* α-ThSi2-type lanthanum disilicide: revPBE+D3 calculated E_g 0.00 eV; vs lab value: band gap = 0 eV (tetragonal, a metal, no gap)
* ilmenite sodium bismuthate: r²SCAN+D3 volume 14.1 Å³ per atom; vs lab value: volume = 14.31 Å³/atom (diffraction)
* orthorhombic perovskite silver niobate (space group #57): LAK volume 12.8 Å³ per atom; vs lab value: volume = 12.15 Å³/atom (292 K, diffraction)
* rutile (titanium dioxide): revPBE polycrystalline shear modulus G 107 GPa, Young's modulus (isotropic average) 271 GPa, isotropic Poisson ratio ν 0.268, elastic tensor component C11 243 GPa, elastic tensor component C12 150 GPa, elastic tensor component C13 140 GPa; vs lab value: shear modulus = 111 GPa (rutile), Young's modulus = 283 GPa (rutile, ceramic), Poisson's ratio = 0.28 (296 K, purity 99.6%, sample density 4.01 g/cm3), C11 = 266 GPa (rutile, single crystal), C12 = 177 GPa (rutile, 298 K), C13 = 149 GPa (rutile, single crystal, 293 K)
* HgCr2S4 (space group Fd-3m): r2SCAN lattice constant a 10.297 Å; vs lab value: a = 10.237 Å (spinel)
* stage-1 rubidium graphite: r²SCAN+D4 formation energy per atom -0.04 eV/atom; vs lab value: formation enthalpy = -48.5 kJ/mol (from graphite and excess metal)
* scheelite-type PWO: rev-vdW-DF2 polycrystalline shear modulus G 26.2 GPa, Young's modulus (isotropic average) 70.1 GPa, isotropic Poisson ratio ν 0.338, elastic tensor component C11 110 GPa, elastic tensor component C12 67.6 GPa, elastic tensor component C13 51.3 GPa
* Nb4Ba5O15 (space group #164), geometry optimized with r2SCAN: G0W0 from HSE06 calculated smallest direct gap 4.84 eV; vs lab value: smallest direct gap = 3.9 eV (powder, diffuse reflectance)
* Gd(NO3)(OH)2 (space group P21): HSE06+D3 calculated smallest direct gap 5.74 eV
* lanthanum oxybromide (space group #129): r²SCAN0 formation energy per atom -3.41 eV/atom
* beta-Ga2O3 (space group C2/m): r2SCAN volume 10.6 Å³ per atom; vs lab value: volume = 10.44 Å³/atom (273 K, diffraction)
* IrHo (space group #221): AM05 formation energy per atom -0.77 eV/atom; vs lab value: formation enthalpy = -161 kJ/mol (298 K, high temperature calorimetry)